First-principles data

Ac2TeSeF2 [P4/nmm] / an optimally tuned hybrid (PBE-based, with a spin-orbit correction) / theoretical energy difference ΔEg between the smallest direct and fundamental band gaps using the optimally tuned (OT) hybrid 0.00 eV
Li4NiFe3O8 [C2/m] / r²SCAN+U / mean atomic volume 8.9 Å³/atom
CrGe [C2/m] / r²SCAN / bulk modulus B 78 GPa
MgZnOS [P6_3mc] / r²SCANh / formation energy from the elements -1.74 eV per atom
Sm2Ni2Zn [Immm] / GGA-PBE / mean atomic volume 19.4 Å³/atom
Cs4Au6S5 [P31m] / GGA-PBE / mean atomic volume 36.3 Å³/atom; vs experiment: volume 32.04 Å³/atom (diffraction)
Si(CN)F3 [R3m] / r²SCAN+D4 / formation energy from the elements -1.98 eV per atom
LiI [P6_3mc] / HSE / theoretical smallest valence-to-conduction band separation at the same k-point 5.40 eV / ρ_calc 3.37 g/cm³ / E_hull (compound itself excluded from the hull) -936 meV atom⁻¹; vs experiment: LiI (Fm-3m): density 4.08 g/cm³ (298 K, Eu-activated); LiI (P63mc): optical gap 6.12 eV (film, exciton spectrum)
Ba3MnO4 [Immm] / r²SCAN+U / magnetic moment 0.00 μB/atom
β-Ge3N4 / HSE / magnetic moment 0.00 μB/atom
Na2ZnSiO4 [Pc] / HSE / formation energy from the elements -2.23 eV per atom
CsZn4SbAs2 [R-3m] / r²SCAN / E_hull (compound itself excluded from the hull) 34 meV atom⁻¹ / D(EF) 0.031 per eV per atom